Calculated properties

CuV2S4 [Fd-3m] by r2SCAN+D4 → spin moment of Cu 0.12 μB, spin moment of V 1.46 μB
orthorhombic perovskite NbAgO3 [Pbcm] by r2SCAN+D3 → volume 12 Å³/atom [measured: volume 12.15 Å³/atom (292 K, diffraction)]
Al2W3O12 [Pbcn] by vdW-DF-cx (remark: without LO-TO splitting) → highest zone-center phonon 1036 cm-1
AlB2-type TaB2 [P6/mmm] by HSE06+D3 → isotropic shear modulus 243 GPa, isotropic Young's modulus 591 GPa, isotropic Poisson's ratio 0.215, elastic constant C11 696 GPa, elastic constant C12 145 GPa, elastic constant C13 228 GPa [measured: shear modulus 228 GPa (powder), Young's modulus 550 GPa]
kesterite-type SnZnCu2S4 by PBE0 → calculated band gap 2.1 eV
alpha-BeH2 [Ibam] by r2SCAN+D4 → elastic constant C33 96.7 GPa, elastic constant C44 33.9 GPa, elastic constant C66 26.1 GPa
α-Dy2S3 by optB86b-vdW (remark: 4f levels left out) → calculated least direct gap 0.70 eV [measured: band gap 1.77 eV (orthorhombic)]
Ga5Y3O12 [Ia-3d] by DFT-HSE06 → calculated least direct gap 5.36 eV [measured: optical gap 5.93 eV (8 K, host exciton peak)]
Fe2SrAs2 [I4/mmm] by LAK → formation energy -0.5 eV/atom
D024 Pd3Ti by DFT-HSE06 → volume 15 Å³/atom [measured: Pd3Ti (Pm-3m): volume 13.94 Å³/atom (diffraction)]
filled skutterudite Ru4LaP12 by SCAN → isotropic shear modulus 113 GPa, isotropic Young's modulus 279 GPa, isotropic Poisson's ratio 0.237, elastic constant C11 322 GPa, elastic constant C12 105 GPa, elastic constant C13 105 GPa
LaOBr [P4/nmm] by rev-vdW-DF2 → formation energy -3.1 eV/atom